Zr2SeTe3 (P-3m1), P-3m1 site ordering, fraction of unlike pairs = 5% by PBE+D3(BJ) => DOS within ~0.4 eV of E_F 0.458 states/eV per atom, energy per atom referenced to the P3m1-ordered phase with 20% unlike pairs -0.806 meV/atom
Ga7PSb6 (R3m) by r²SCAN+SOC => DOS within ~0.4 eV of E_F 0.031 states/eV per atom
Si7C6Ge (R3m), at 4 GPa by GFN1-xTB (tight binding) => DOS within ~0.4 eV of E_F 0.195 states/eV per atom
NbVN2 (P-62m) by r2SCAN => DOS within ~0.4 eV of E_F 0.138 states/eV per atom
CoNi2B3 (C2/m), at 6 GPa by r2SCAN => DOS within ~0.4 eV of E_F 0.333 states/eV per atom
ZnCdGeO3 (P4mm) by LDA => DOS within ~0.4 eV of E_F 0.192 states/eV per atom
VO2 (Pmc21), +3% biaxial strain in the (001) plane by PBE (remark: not the ground state) => DOS within ~0.4 eV of E_F 0.610 states/eV per atom, max. atomic spin moment m_s 0.698 Bohr magnetons, strain energy 17.94 meV/atom, mean in-plane stress (negative in compression) 9.124 GPa
TaNb2P3 (C2/m) by r2SCAN => DOS within ~0.4 eV of E_F 0.570 states/eV per atom
Mn2OS (R-3m), non-spin-polarized by PBE+U => DOS within ~0.4 eV of E_F 0.839 states/eV per atom
ZrNbN2 (P4/mmm) by PBEsol => DOS within ~0.4 eV of E_F 0.407 states/eV per atom
HfCo6Ge6 (P6/mmm), +2% [11-20] uniaxial strain, lateral dimensions fixed by PBE => DOS within ~0.4 eV of E_F 0.701 states/eV per atom
Ca3LaTaAl3O12 (Amm2) by PBEsol => DOS within ~0.4 eV of E_F 0.243 states/eV per atom
HfTi2Ta3N6 (Pmm2), -0.75% uniaxial strain parallel to [001] by AM05 => DOS within ~0.4 eV of E_F 0.415 states/eV per atom
NbW2MoS8 (P3m1), ε_biax = -3% in the (0001) plane, all other strains zero by PBE+D3(BJ) => DOS within ~0.4 eV of E_F 0.194 states/eV per atom, strain energy 30.88 meV/atom, mean in-plane stress (negative in compression) -9.680 GPa
Li2CuS2 (P-4m2), P-4m2 order with 100% unlike pairs by PBE => DOS within ~0.4 eV of E_F 0.605 states/eV per atom, energy per atom referenced to the P-4m2-ordered phase with 67% unlike pairs 46.49 meV/atom
InAuO (P-42m), at 6 GPa by PBEsol => DOS within ~0.4 eV of E_F 0.221 states/eV per atom
InB4AlSb6 (Cm) by PBE => DOS within ~0.4 eV of E_F 0.112 states/eV per atom
Ag3AlGa2S3Se3 (Cm) by LDA => DOS within ~0.4 eV of E_F 0.457 states/eV per atom
Gd2Co7-type La2Ni7, -1% (0001) biaxial strain by PBEsol => DOS within ~0.4 eV of E_F 0.905 states/eV per atom, strain energy 2.300 meV/atom, mean in-plane stress (negative in compression) -2.507 GPa
Al2B4N5P (Cm), at 1 GPa by rVV10 => DOS within ~0.4 eV of E_F 0.091 states/eV per atom
Au4In7Sb (Amm2), at 2 GPa by LDA => DOS within ~0.4 eV of E_F 0.307 states/eV per atom
trimolybdenum phosphide (I-42m), -3.6% (001) biaxial strain by r2SCAN => DOS within ~0.4 eV of E_F 0.647 states/eV per atom, strain energy 56.55 meV/atom, mean in-plane stress (negative in compression) -17.65 GPa
VNb2N3 (C2/m) by PBE => DOS within ~0.4 eV of E_F 0.573 states/eV per atom
ZrFe6Ge6 (P6/mmm), shear strain of +1.5% between the [1-100] and [11-20] directions by PBE => DOS within ~0.4 eV of E_F 0.859 states/eV per atom, spin polarization around the Fermi energy -20.41 %, max. atomic spin moment m_s 1.943 Bohr magnetons, strain energy 0.609 meV/atom, shear stress 0.961 GPa; vs experimental value: unstrained ZrFe6Ge6 (P6/mmm): ordered moment = 1.96 μB (for Fe, 2 K, powder neutron diffraction)